First-principles data

| compound | symmetry | system | method | remark | highest zone-center phonon [cm⁻¹] | measured |
|---|---|---|---|---|---|---|
| KLuS2 | R-3m | at 0.5 GPa | MACE-MPA-0 (machine-learned potential) | without LO-TO splitting | 275 | KLuS2 (R-3m) at ambient pressure: highest zone-centre phonon 287 cm⁻¹ (single crystal, 300 K, Raman) |
| zinc-blende InP | F-43m | +1.5% (001) biaxial strain | CHGNet 0.3.0 (machine-learned potential) | without LO-TO splitting | 208 | unstrained InP (zinc blende (B3), F-43m): highest zone-centre phonon 306.9 cm⁻¹ (confocal micro-Raman) |
| In2VCS | P-6m2 | - | BLYP | without LO-TO splitting | 403 | - |
| MgZnO2 | R3m | +1.6% biaxial strain in the (0001) plane, other dimensions held | PBE | without LO-TO splitting | 510 | - |
| Al2SeS | P-6m2 | - | PET-OMat-S+D3(BJ) (machine-learned potential) | without LO-TO splitting | 470 | - |
| Ta4WHfC6 | P3m1 | - | PET-OMAD-S (machine-learned potential) | without LO-TO splitting | 707 | - |
| ordered Cd0.5Hg0.5S | P3m1 | - | PBE | without LO-TO splitting | 274 | - |
| rock-salt AlN | - | - | r2SCAN | without LO-TO splitting | 467 | AlN (F-43m): highest zone-centre phonon 646 cm⁻¹ (film, infrared spectroscopic ellipsometry) |
| ZrCoP | F-43m | - | r2SCAN | without LO-TO splitting | 300 | - |
| RhPt | R-3m | -0.8% biaxial strain in the (0001) plane | PET-MAD-S 1.6 (machine-learned potential) | without LO-TO splitting | 229 | - |
| O3-NaCoO2 | R-3m | - | MACE-MPA-0+D3(BJ) (machine-learned potential) | without LO-TO splitting | 459 | highest zone-centre phonon 586 cm⁻¹ (powder, Raman scattering) |
| spinel MgSc2S4 | - | with the lattice vectors of MgIn2S4 | PBEsol | without LO-TO splitting | 336 | - |
| rock-salt TiN | Fm-3m | +2% (110) biaxial strain | MEAM (force field) | without LO-TO splitting | 542 | - |
| chalcopyrite CuAlTe2 | - | - | PBE | without LO-TO splitting | 307 | - |
| GaBP2 | P-4m2 | - | MACE-MPA-0 (machine-learned potential) | without LO-TO splitting | 493 | - |
| SiGe | Amm2 | +1.2% biaxial strain in the (100) plane | Tersoff (force field) | without LO-TO splitting | 483 | Si0.5Ge0.5 (diamond-type random alloy, Fd-3m): highest zone-centre phonon 490 cm⁻¹ (film, 300 K, Raman scattering) |
| ordered Cd0.5Zn0.5Se | Pmc21 | - | PET-MAD-S 1.6 (machine-learned potential) | without LO-TO splitting | 213 | - |
| LuInN2 | P4/mmm | - | MACE-MPA-0 (machine-learned potential) | without LO-TO splitting | 466 | - |
| GaAs | R-3m | with the lattice vectors of GaP | r2SCAN | without LO-TO splitting | 321 | unstrained GaAs (F-43m): highest zone-centre phonon 269 cm⁻¹ (far-infrared ellipsometry) |
| TiRuIrAl | P4mm | +1% [110] uniaxial strain | PBE | without LO-TO splitting | 396 | - |
| LuGaPAs | Pmm2 | +1.6% biaxial strain in the (010) plane, other dimensions held | PBEsol | without LO-TO splitting | 301 | - |
| BaAl2SnO6 | P4/mmm | - | MACE-MPA-0 (machine-learned potential) | without LO-TO splitting | 742 | - |
| rorisite (CaFCl) | P4/nmm | - | r2SCAN | without LO-TO splitting | 351 | - |
| ordered Mg0.25Cd0.5Zn0.25S | Pm | -1.2% (001) biaxial strain | PBEsol | without LO-TO splitting | 340 | - |